NaSrAs [P-62m, hexagonal] by GW (G₀W₀@r2SCAN) => computed energy gap 2.00 eV
CdInGaTe4 [I-4, tetragonal] by hybrid DFT (HSE06) => computed energy gap 1.32 eV
KSb4O6Br [P6/mmm, hexagonal] by hybrid DFT (HSE06) => computed energy gap 3.68 eV
Cs2ZrCl6 [Fm-3m] by DD-r2SCANH with spin-orbit coupling => computed energy gap 6.89 eV; vs observed: Cs2ZrCl6 (Fm-3m): optical gap 4.77 eV (nanostructure, UV-visible absorption onset)
InPb [I4_1/amd, tetragonal] by DFT (r2SCAN) => computed energy gap 0.00 eV; vs observed: InPb (phase not stated): band gap 0 eV (a metal, no gap)
Ba2Mg3SiAs2 [P6_3/mmc, hexagonal] by hybrid DFT (HSE06) => computed energy gap 0.63 eV
GaSb(PO4)2 [P1, triclinic] by G0W0 with spin-orbit coupling => computed energy gap 6.79 eV
BaHS(BH4) [Cm] by DFT (r2SCAN) => computed energy gap 4.52 eV
Na2GeO3 [Cmc2_1, orthorhombic] by hybrid DFT (HSE06) => computed energy gap 4.91 eV
NH2Cl [P2_1, monoclinic] by r2SCAN+D4 => computed energy gap 3.36 eV
Lu3SbO6 [R3, rhombohedral] by hybrid DFT (HSE06) => computed energy gap 3.91 eV
Cs2TeS3 [P2_1/c, monoclinic] by hybrid DFT (HSE06) => computed energy gap 3.29 eV
monoclinic GeP by r2SCAN+rVV10 => computed energy gap 0.71 eV; vs observed: band gap 0.9 eV
LaAs2O4I [Amm2, orthorhombic] by r2SCAN+rVV10 => computed energy gap 2.50 eV
La2Cd14Zn3 [R-3m, rhombohedral] by DFT (r2SCAN) => computed energy gap 0.00 eV
LiInP2Se6 [P-31c, trigonal] by hybrid DFT (HSE06) => computed energy gap 1.94 eV